Calculated properties

Li6CSe (P-6m2) by GGA-PBE -> atomic volume 13.4 Å³/atom
PbSi4C3Ge2 (R3m) by r²SCAN+rVV10 -> atomic volume 15.1 Å³/atom
MgZnO2 (R3m) by MACE-MPA-0+D3(BJ) (machine-learned potential) -> atomic volume 12.0 Å³/atom
CoZnO2 (Cm), -2% biaxial strain in the (001) plane by MACE-MPA-0 (machine-learned potential) -> atomic volume 12.2 Å³/atom
Sc2Ge2Te5 (P-3m1), -2.4% biaxial strain in the (0001) plane by rev-vdW-DF2 -> atomic volume 27.6 Å³/atom
TiSnSe4 (Imma) by PBE+rVV10L -> atomic volume 25.0 Å³/atom
lanthanum indium oxide (R-3c), -1% uniaxial strain along [0001] by MACE-MPA-0 (machine-learned potential) -> atomic volume 14.3 Å³/atom [experimental value: unstrained LaInO3 (Pnma): volume 13.97 Å³/atom (295 K, diffraction)]
MgBNi3 (Pm-3m) by vdW-DF2 -> atomic volume 12.3 Å³/atom
alpha-dilithium oxide, -1% biaxial strain in the (111) plane by r²SCAN -> atomic volume 7.8 Å³/atom [experimental value: unstrained Li2O (Fm-3m): volume 8.23 Å³/atom (diffraction)]
InSc4N5 (R-3m) by GGA-PBE -> atomic volume 11.8 Å³/atom
Hf5Al2C3 (R-3m) by SevenNet-l3i5 (machine-learned potential) -> atomic volume 16.0 Å³/atom
NbW2Mo3 (C2/m), -0.8% biaxial strain in the (001) plane by PET-MAD-S 1.6 (machine-learned potential) -> atomic volume 16.0 Å³/atom
BaSrScNbO6 (P4/nmm) by PET-OMAD-S (machine-learned potential) -> atomic volume 13.5 Å³/atom
Ta2Se5 (Cmmm) by vdW-DF -> atomic volume 30.5 Å³/atom
RuCoNiAl6 (P3m1) by GGA-PBEsol -> atomic volume 15.3 Å³/atom
grattarolaite (Fe3PO7) by GGA-PBE -> atomic volume 12.2 Å³/atom [experimental value: volume 11.54 Å³/atom (diffraction)]
NbPtSe2Te2 (P2/m), at 2 GPa by PBE+D3(BJ) -> atomic volume 23.0 Å³/atom
In2GaP3 (C222_1) by MACE-MPA-0 (machine-learned potential) -> atomic volume 24.7 Å³/atom
hexagonal lanthanum sesquioxide by vdW-DF -> atomic volume 17.2 Å³/atom [experimental value: La2O3 (Ia-3): volume 18.62 Å³/atom (diffraction)]
FeCo8Ni (P3m1) by GGA-PBEsol -> atomic volume 10.4 Å³/atom
InGa3N4 (P3m1), -2% uniaxial strain along [0001] by PET-OMat-S (machine-learned potential) -> atomic volume 12.7 Å³/atom
TiTaMoSi6 (P2) by r²SCAN -> atomic volume 13.9 Å³/atom
Au3Cu3Sn5Sb (P3m1) by r²SCAN -> atomic volume 20.9 Å³/atom
Fe6CoPt (P4/mmm), +1.6% biaxial strain in the (100) plane by PET-OMat-S (machine-learned potential) -> atomic volume 12.6 Å³/atom
Sr2GaVO6 (Fm-3m) by CHGNet 0.3.0 (machine-learned potential) -> atomic volume 11.8 Å³/atom
LuBa2Cu3O6 (P4/mmm), -0.8% biaxial strain in the (001) plane by PET-MAD-S 1.6 (machine-learned potential) -> atomic volume 14.4 Å³/atom [experimental value: unstrained LuBa2Cu3O6 (P4/mmm): volume 14.55 Å³/atom (diffraction)]
Mg5MnSe2Te4 (Cm) by MACE-MPA-0 (machine-learned potential) -> atomic volume 31.7 Å³/atom
VF2 (P42/mnm), -1% biaxial strain in the (001) plane by MACE-MPA-0 (machine-learned potential) -> atomic volume 12.8 Å³/atom [experimental value: unstrained VF2 (P42/mnm): volume 12.44 Å³/atom (diffraction)]
GaInN2 (P3m1) by MACE-MPA-0 (machine-learned potential) -> atomic volume 13.9 Å³/atom
NaTl3 (Pm-3m) by GGA-PBEsol -> atomic volume 27.0 Å³/atom
GaAlSb2 (Cm) by PET-MAD-S 1.6 (machine-learned potential) -> atomic volume 29.2 Å³/atom
HfZrGe2Se8 (C222), at 2 GPa by CHGNet 0.3.0 (machine-learned potential) -> atomic volume 24.0 Å³/atom